Task: estimate the HSE06 result for In₄PAs₂Sb (space group #121).
Answer: theoretical minimum direct energy gap 0.475 eV and harmonic average of the effective mass of holes over crystal directions 0.080 m_e

Q: What does HSE06 give for SnSi₃ (space group #156)?
A: The mean density of states in a window of roughly ±0.4 eV centred on E_F is 0.048 states/eV per atom.

Q: What does r2SCAN give for the (11-20) surface of V4Cr2Mn3 (space group P-3m1) (8.0 Å film)?
A: The mean density of states in a window of roughly ±0.2 eV centred on E_F is 0.909 states/eV per atom.

Q: What does PBEsol give for KNaEuNbO₅ (100) (space group #129) (thickness t = 5.6 Å)?
A: The nearest-neighbor distance averaged over all atoms is 2.076 angstrom, the z_max − z_min of the slab's atomic positions is 4.617 angstrom and the minimum interatomic distance is 1.833 angstrom.

Task: estimate the PBEsol result for bismuth niobate (space group #36).
Answer: theoretical minimum direct energy gap 2.766 eV
Measurements on BiNbO4 (P-1) find a band gap of 3.36 eV (powder, diffuse reflectance).

Task: estimate the r2SCAN result for ZrTiNbN₃ (010) (space group #15) (thickness t = 9.3 Å).
Answer: mean density of states in a window of roughly ±0.2 eV centred on E_F 0.444 states/eV per atom

Task: estimate the r²SCAN+rVV10 result for Y₃Te₂S₂ (space group #12).
Answer: mean density of states in a window of roughly ±0.2 eV centred on E_F 0.255 states/eV per atom

Q: What does HSE06 give for RuRh5Al6 (space group Immm)?
A: The theoretical bandgap energy is 0.00 eV.